First-principles data

formula, symmetry, case, functional, result, experiment
Sc₂NiIr, Fm3̄m, -, r2SCAN, volume per atom 16.1 Å³/atom, -
Ba₂SrH₄Cl₂(0 0 1) surface, I4/mmm, -, r2SCAN, ionization potential 5.43 eV, -
SnGe₂I₆, Fdd2, -, r2SCAN+rVV10, G 9 GPa; Young's modulus E 22 GPa, -
Cs₂PbS₃, C2/m, -, HSE06 with spin-orbit coupling, calculated bandgap energy 2.53 eV, -
thorium oxide sulfide (ThOS), P2₁3, -, HSE06, calculated minimum direct energy gap 4.75 eV; calculated band gap including spin-orbit coupling 4.34 eV, "ThOS (P4/nmm): optical gap 2.22 eV (at an unstated temperature, by optical absorption, on a single crystal)"
Sc2MoN4, Pnma, -, r2SCAN, volume per atom 13.0 Å³/atom, -
BaCa₂O₃(011̄2) surface, P3̄m1, -, r2SCAN, surface energy σ 0.50 J m⁻², -
HfW2B3, Pnma, (010) surface, r2SCAN, surface energy σ 2.97 J m⁻², -
Mo₈ReS₁₅, Cm, -, r2SCAN+rVV10, net spin moment 0.00 μB/atom, -
GaBF₄, Pnma, -, r2SCAN, calculated minimum direct energy gap 5.39 eV, -
CuHg₂, Immm, -, r2SCAN, net spin moment 0.00 μB/atom, -
Sn₅As₆, R3m, -, r2SCAN, net spin moment 0.00 μB/atom, -
NaLiBa₃Ca₅B₆N₁₂, Cm, -, HSE06, calculated bandgap energy 3.44 eV, -
GdMgSn, I4/mmm, -, r2SCAN, volume per atom 26.1 Å³/atom, -
Er2Pt9Ga3, C2/c, (10-1) surface, r2SCAN, surface energy σ 1.68 J m⁻², -
Zr₂Cd₃, I4/mmm, -, r2SCAN, volume per atom 21.4 Å³/atom, -
Mn₂Si, I4/mmm, -, r2SCAN, E_form -0.20 eV per atom, -
CsCdP(1 0 0) surface, Cmcm, -, r2SCAN, ionization potential 3.80 eV, -
LiBiO₂(OH)₂, P2₁/c, -, r2SCAN+D4, density 6.01 g/cc; formation energy ΔE_cp relative to the most competing phases 10 meV per atom, -
AcZrO₂N, Pnma, -, DD-RSH-CAM with spin-orbit coupling, calculated bandgap energy 2.90 eV, -
CoRuPd(0001) surface, R3̄m, -, r2SCAN, adsorption energy of intact H₂O (r²SCAN) -0.30 eV, -
V₃Tc₂Al, Cmmm, -, r2SCAN, E_form -0.36 eV per atom, -
Ti2RuCu, P4/mmm, -, r2SCAN, bulk modulus 183 GPa, -
PdPt5, C2/m, -, r2SCAN, E_form -0.02 eV per atom, -
Ag₂Te₂Se(1 0 0) surface, R3̄m, -, r2SCAN+rVV10, surface energy σ 0.44 J m⁻², -
yttrium oxyselenide (Y₂O₂Se), I4/mmm, -, HSE06, calculated minimum direct energy gap 3.49 eV; calculated band gap including spin-orbit coupling 2.99 eV, -
Ta4SbS, Pmma, -, r2SCAN, volume per atom 20.6 Å³/atom, -
Na₄Ga₃Ge₃O₁₂(OH), R3c, -, r2SCAN, bulk modulus 54 GPa, -
KAsTe, R3̄m, -, HSE06, calculated bandgap energy 1.54 eV, -
BaNbReO₇, P2₁, -, r2SCAN, E_form -2.55 eV per atom, -
Ac₆N₅F, C2/m, -, PBEsol, bulk modulus 104 GPa, -
Fe₄NiSb₄, I4/m, "double counting: fixed, kelvin: 600", r2SCAN+DMFT at 600 K with a fixed double counting, magnetic-ion contribution to the states at the poorer edge of the DMFT gap (0 if there is no gap or a wide band sets it) 0.00 %, -